Computed values

| Formula | Space group | System | Method | Remark | Result | lab value |
|---|---|---|---|---|---|---|
| Nb<sub>3</sub>S<sub>4</sub> | P6<sub>3</sub>/m | substitutional Zr impurity at the Nb site, site fraction 1/12 | r²SCAN | - | lattice constant a 9.749 Å; lattice constant c 3.393 Å; mean distance from the doped site to its 8 nearest neighbours 2.733 Å; change in volume per atom 2.040 % | - |
| Y<sub>2</sub>Ge<sub>2</sub>Bi | P4/mbm | - | r²SCAN | - | lattice constant a 7.679 Å; lattice constant c 4.113 Å | - |
| WTiC2 | P31m | - | r²SCAN | - | lattice constant a 5.195 Å; lattice constant c 5.778 Å | - |
| Ca3Cu4 | R-3 | Fe substituting for Cu (site 1 of 3), 1 in 16 | GGA-PBEsol | - | lattice constant a 13.46 Å; lattice constant c 5.368 Å; mean distance from the doped site to its 8 nearest neighbours 2.778 Å; change in volume per atom -0.602 % | - |
| OsLi<sub>4</sub>H<sub>6</sub> | R-3c | substitutional Rh impurity at the Os site, site fraction 1/4 | r²SCAN | doubtful | lattice constant a 8.169 Å; lattice constant c 10.03 Å; change in volume per atom -1.263 % | - |
| Zn<sub>4</sub>Pt<sub>2</sub>Sr | P4<sub>2</sub>/mnm | - | r²SCAN | - | lattice constant a 7.721 Å; lattice constant c 4.146 Å | - |
| Ga<sub>3</sub>S<sub>4</sub> | I4<sub>1</sub>/amd | - | GGA-PBEsol | - | lattice constant a 7.203 Å; lattice constant c 10.19 Å | - |
| ZnCaTeO<sub>5</sub> | C2/c | - | r²SCAN | - | lattice constant a 6.670 Å; lattice constant b 9.223 Å; lattice constant c 7.409 Å | - |
| MnZn<sub>2</sub>AgS<sub>4</sub> | I-42m | substitutional Al impurity at the Zn site, site fraction 1/8 | r²SCAN | - | lattice constant a 5.401 Å; lattice constant c 11.34 Å; mean distance from the doped site to its 4 nearest neighbours 2.274 Å; change in volume per atom 0.515 % | - |
| NbRbS<sub>3</sub> | Cm | substitutional I impurity at the S site (site 3 of 4), site fraction 1/18 | GGA-PBEsol | - | lattice constant a 9.891 Å; lattice constant b 13.64 Å; lattice constant c 6.171 Å; mean distance from the doped site to its 2 nearest neighbours 2.942 Å; change in volume per atom -0.015 % | - |
| Cr3Si-type Mo<sub>3</sub>Si | - | substitutional Hf impurity at the Mo site, dopant: Hf, 4.17% | r²SCAN | - | lattice constant a 4.900 Å; mean distance from the doped site to its 14 nearest neighbours 2.868 Å; change in volume per atom 0.942 % | - |
| Ba3GeO | Pnma | - | HSE | - | lattice constant a 7.635 Å; lattice constant b 10.77 Å; lattice constant c 7.548 Å; density 5.357 g/cm³; mean distance to the nearest neighbour 2.857 Å; shortest distance between two atoms 2.740 Å | a = 7.592, b = 10.732, c = 7.559 Å (orthorhombic inverse perovskite, ceramic, 300 K, powder XRD, on the paper's own axes) |
| AlSr<sub>3</sub>O<sub>4</sub>H | I4/mcm | substitutional F impurity at the O site, site fraction 1/16 | r²SCAN | - | lattice constant a 6.780 Å; lattice constant c 11.22 Å; mean distance from the doped site to its nearest neighbour 1.805 Å; change in volume per atom 1.742 % | - |
| rock-salt InP | Fm-3m | substitutional Fe impurity at the In site, dopant: Fe, 12.5% | r²SCAN | - | lattice constant a 5.440 Å; mean distance from the doped site to its 6 nearest neighbours 2.568 Å; change in volume per atom -2.901 % | - |
| HfMg<sub>14</sub>Ca | P-6m2 | substitutional Sn impurity at the Mg site (next to 2 Ca and 10 Mg), site fraction 1/28 | r²SCAN | - | lattice constant a 6.543 Å; lattice constant c 10.23 Å; mean distance from the doped site to its 12 nearest neighbours 3.227 Å; change in volume per atom -0.632 % | - |
| HgZn2Te3 | Cm | - | r²SCAN | - | lattice constant a 16.46 Å; lattice constant b 4.406 Å; lattice constant c 10.56 Å | - |
| Sb<sub>2</sub>Se<sub>2</sub>Te | R3m | substitutional Re impurity at the Sb site (next to 6 Se), dopant: Re, 25% | r2SCAN+rVV10 | - | lattice constant a 4.009 Å; lattice constant c 28.61 Å; mean distance from the doped site to its 6 nearest neighbours 2.588 Å; change in volume per atom -8.246 % | - |
| Al<sub>2</sub>Ag<sub>2</sub>Co | I4mm | substitutional Ga impurity at the Al site (12-fold site), site fraction 1/10 | r²SCAN | - | lattice constant a 3.003 Å; lattice constant c 16.50 Å; mean distance from the doped site to its 12 nearest neighbours 2.853 Å; change in volume per atom 0.323 % | - |
| MoN | P63/mmc | La substituting for Mo (site 1 of 2), 1 in 16 | GGA-PBEsol | - | lattice constant a 2.867 Å; lattice constant c 11.45 Å; mean distance from the doped site to its 6 nearest neighbours 2.384 Å; change in volume per atom 3.801 % | - |
| ordered W<sub>0.75</sub>Mo<sub>0.25</sub>O<sub>3</sub> | Pmm2 | - | r²SCAN | - | lattice constant a 5.311 Å; lattice constant b 10.62 Å; lattice constant c 3.979 Å | - |
| AlB2-type TaB2 | P6/mmm | Ce substituting for Ta, 12.5% Ce | r²SCAN | - | lattice constant a 3.110 Å; lattice constant c 3.417 Å; mean distance from the doped site to its 12 nearest neighbours 2.535 Å; change in volume per atom 4.708 % | - |
| Al<sub>2</sub>Ga<sub>5</sub>PAs<sub>6</sub> | I-4m2 | substitutional Te impurity at the As site (site 2 of 3), site fraction 1/12 | r²SCAN | - | lattice constant a 4.025 Å; lattice constant c 39.81 Å; mean distance from the doped site to its 4 nearest neighbours 2.688 Å; change in volume per atom 2.694 % | - |
| Zn<sub>2</sub>SiO<sub>4</sub> phase II | - | substitutional W impurity at the Si site, site fraction 1/4 | r²SCAN | - | lattice constant a 7.046 Å; lattice constant c 6.661 Å; mean distance from the doped site to its 4 nearest neighbours 1.911 Å; change in volume per atom 4.394 % | - |
| Hf2S | P63/mmc | F substituting for S, 1 in 8 | r²SCAN | - | lattice constant a 3.355 Å; lattice constant c 11.75 Å; mean distance from the doped site to its 6 nearest neighbours 2.609 Å; change in volume per atom -1.481 % | - |